Calculated properties

## CrFeCoRu (Pmm2), superlattice with 2/2 periodicity
DFT-PBEsol results
remark: doubtful
energy of formation: 0.06 eV/atom

## Zn2CrWN4 (P3m1), 2 + 2 superlattice
WC results
density of states within about 0.4 eV of the Fermi level: 0.133 states/eV per atom

## Ir$_{2}$SiGeP$_{2}$ (Pm), superlattice with 1/1 periodicity
PET-OMAD-S (machine-learned potential) results
energy of formation: -0.60 eV/atom

## Ba$_{4}$Hg$_{3}$Ga (Pmm2)
rMS-RPBEl results
remark: doubtful: it includes the strain energy of another functional's geometry
energy of formation: -0.48 eV/atom

## Sc2BiSb (P3m1), 2 + 2 superlattice
mBEEF results
remark: doubtful: it includes the strain energy of another functional's geometry
energy of formation: -0.90 eV/atom

## Li$_{2}$Cd$_{2}$Ag (P4/m), superlattice with 1/1 periodicity
DFT-r2SCAN results
energy of formation: -0.21 eV/atom

## ZrPt$_{2}$Ga (P6$_{3}$/mmc)
DFT-HSE06 results
computed band gap: 0.00 eV

## HfZrTi$_{2}$Se$_{2}$Te$_{6}$ (Pm), superlattice with 1/1 periodicity
r2SCAN+D3(BJ) results
density of states within about 0.4 eV of the Fermi level: 0.358 states/eV per atom

## Pb$_{3}$NBi (P6$_{3}$/mmc)
PET-OMAD-S (machine-learned potential) results
elastic constant C44: 13.59 GPa
highest zone-centre vibration of the computed cell: 370.7 cm⁻¹
Poisson's ratio (Hill average): 0.312
longitudinal speed of sound in a polycrystal: 2.519 km/s
transverse speed of sound in a polycrystal: 1.317 km/s
elastic Debye temperature: 149.2 K

## LaSc$_{3}$As$_{2}$P$_{2}$ (Cmmm), superlattice with 1/1 periodicity
DFT-PBEsol results
computed band gap: 0.00 eV

## InS (indium monosulfide) (Pnnm)
DFT-PBEsol results
volume: 23.1 Å³/atom
experiment: volume = 23.29 Å³/atom (diffraction)

## BaSr$_{3}$In$_{4}$P$_{4}$ (I4mm)
HISS results
density of states within about 0.4 eV of the Fermi level: 0.165 states/eV per atom

## Ir$_{2}$SnGe (P$\bar{3}$m1), superlattice with 2/2 periodicity
DFT-r2SCAN results
energy of formation: -0.23 eV/atom

## Ti$_{2}$Pd$_{2}$SiGe (Pmn2$_{1}$)
SevenNet-l3i5 (machine-learned potential) results
highest zone-centre vibration of the computed cell: 352.1 cm⁻¹

## SrSbO2Cl (P21/m)
DFT-HSE06 results
lattice constant a: 6.929 Å
lattice constant b: 4.158 Å
lattice constant c: 7.721 Å
density: 4.258 g/cm³
mean distance to the nearest neighbour: 2.271 Å
β of the conventional cell: 103.9 °

## AlGaTe$_{3}$ (Imm2), superlattice with 1/1 periodicity
vdW-DF2 results
mean electron mass: 0.34 m_e

## Y2SnGe (Amm2), 1 + 1 superlattice
DFT-r2SCAN results
density: 6.090 g/cm³
mean distance to the nearest neighbour: 2.926 Å
lattice constant a: 4.113 Å
lattice constant b: 4.407 Å
lattice constant c: 11.11 Å
mean distance from Ge to its 9 nearest neighbours: 3.075 Å

## LaPrFe$_{2}$Ge$_{6}$ (Pmn2$_{1}$), superlattice with 2/2 periodicity
DFT-r2SCAN results
density of states within about 0.4 eV of the Fermi level: 0.570 states/eV per atom
spin polarisation near the Fermi level: 1.02 %
largest spin moment on one atom: 1.906 μB

## LuScSe4 (P4/nmm), 4 + 4 superlattice
DFT-r2SCAN results
volume: 21.2 Å³/atom

## TaNb3Co4 (I4mm)
DFT-r2SCAN results
density of states within about 0.4 eV of the Fermi level: 1.147 states/eV per atom

## MnAlB (C2/m)
r2SCAN+rVV10 results
volume: 10.2 Å³/atom

## hexagonal Gd2O3 (P-3m1)
PBEsol+SOC results
largest spin moment on one atom: 6.736 μB
largest orbital moment on one atom, in size: 0.016 μB

## CaLaTeSe (P4/mmm), 1 + 1 superlattice
vdW-DF-cx results
remark: doubtful: it includes the strain energy of another functional's geometry
energy of formation: -1.82 eV/atom

## Ru$_{3}$Ir (P6$_{3}$/mmc)
PET-OMAD-S (machine-learned potential) results
energy of formation: -0.04 eV/atom